At the PET-OMAD-S (machine-learned potential) level, hexagonal zinc(II) selenide (-0.5% uniaxial strain along [0001]) shows a strain energy Es of 0.172 meV/atom and a stress along the uniaxial loading direction (positive for tension) of -0.508 GPa.
Experiment gives SiO2 (P42/mnm) an optical gap of 8.75 eV (single crystal, 290 K, optical absorption threshold). According to PBE0@PBE, stishovite (silicon dioxide) has a calculated smallest direct gap of 8.438 eV.
According to DFT-PBEsol, AsCa3O8P [R3m, No. 160] (+3% uniaxial strain along [11-20], other dimensions held) has a calculated smallest direct gap of 4.194 eV.
According to PBE+U, As2EuP8 [Cmc21, No. 36] has a lattice constant a of 6.613 Å, a cell length b of 12.69 Å and a length of lattice vector c of 12.23 Å.
At the PBE+D4 level, CuO2Zn [P3m1, No. 156] (at 12 GPa) shows a DOS within ~0.2 eV of EF of 0.602 states/eV per atom and an average Fermi velocity of 2.346 10⁵ m/s.
According to rigid-ion Morse (force field), CaO6Ti2Zn [P4/mmm, No. 123] has a shear modulus (VRH average) of 100.3 GPa, a Hill Young's modulus EH of 251.9 GPa, a c11 of 283.7 GPa, a c12 of 116.4 GPa, a c13 of 114.4 GPa and a c33 of 285.2 GPa.
At the r2SCAN+rVV10 level, Si2VW [Pmm2, No. 25] (+2.4% biaxial strain in the (010) plane) shows a cell volume per atom of 14.1 Å³/atom.
At the DFT-r2SCAN level, TaW [Cmmm] shows a lowest ω_opt(Γ) (< 0 if imaginary) of 145.0 cm⁻¹.
At the DFT-PBE level, InO8Sc3Zn2 [Cm, No. 8] (+1.5% biaxial strain in the (010) plane, other dimensions held) shows a direction-averaged hole mass mh (harmonic mean) of 1.003 m0, a strain energy Es of 4.994 meV/atom and a direction-averaged in-plane stress σip (positive for tension) of 4.379 GPa.
At the DFT (LDA) level, cubic perovskite NbO3Sr [Pm-3m, No. 221] shows a DOS within ~0.2 eV of EF of 0.246 states/eV per atom.
According to EAM (force field), AlCuNiW [P4mm, No. 99] (remark: doubtful: it relaxed to a cell whose proportions differ from the given one's by over 8%) has a lowest ω_opt(Γ) (< 0 if imaginary) of 151.5 cm⁻¹.
In experiments on BaAuBi (P63/mmc) at ambient pressure, the volume is 31.84 Å³/atom (diffraction). According to DFT-PBEsol, BaAuBi [P63/mmc] (at 1 GPa) has a cell volume per atom of 31.2 Å³/atom.
According to PET-OMat-S (machine-learned potential), Ge4S3Se [Pm-3m, No. 221] has a formation energy from the elements of -0.19 eV atom⁻¹.
At the SevenNet-0 (machine-learned potential) level, Mo5N7W2 [P-6m2, No. 187] (-2.25% biaxial strain in the (0001) plane) shows a cell volume per atom of 10.0 Å³/atom.
At the DFT-PBEsol level, N5Nb3TaV [R3m, No. 160] shows a calculated band gap of 0.00 eV.
At the DFT-r2SCAN level, Ge7SiSn4 [P3m1, No. 156] (+0.75% shear strain between [0001] and [11-20]) shows a strain energy Es of 0.136 meV/atom and a τ_shear of 0.239 GPa.
At the DFT-PBE level, Al3As3In2N8 [Pm, No. 6] shows a calculated smallest direct gap of 0.815 eV.
In the lab, unstrained Bi8Te9 (R-3m) shows a volume of 34.02 Å³/atom (diffraction). At the PET-OMAD-S+D3(BJ) (machine-learned potential) level, Bi8Te9 [R-3m, No. 166] (-1% biaxial strain in the (0001) plane) shows a cell volume per atom of 31.4 Å³/atom.
According to DFT (LDA), CsCl-type RuSi [Pm-3m] has a cell volume per atom of 12.2 Å³/atom.
At the PET-OMat-S+D3(BJ) (machine-learned potential) level, gadolinia (Gd2O3) [P-3m1, No. 164] (on the lattice of La2O3) shows a c11 of 129.6 GPa, a c12 of 58.09 GPa, a c13 of 40.53 GPa, a c33 of 108.4 GPa and a c44 of 37.71 GPa.
According to MACE-MPA-0 (machine-learned potential), O6PbSrTi2 [P4mm, No. 99] (remark: without LO-TO splitting) has a highest phonon wavenumber at q = 0 (without LO–TO splitting) of 812 cm⁻¹.
According to DFT-PBEsol, layered perovskite La2Li2O10Ti3 (+1.5% biaxial strain in the (110) plane) has an out-of-plane strain ε⊥ for the (110) orientation of -0.927 %.
At the DFT-PBEsol level, C2SiZr [P63mc, No. 186] (remark: without LO-TO splitting) shows a highest phonon wavenumber at q = 0 (without LO–TO splitting) of 822 cm⁻¹.
At the DFT-PBEsol level, anti-CdI2-type tantalum hemicarbide shows a basal-plane ρλ of 24.37 10⁻¹⁶ Ω m² and a product of resistivity and electron mean free path along the c direction of 19.93 10⁻¹⁶ Ω m².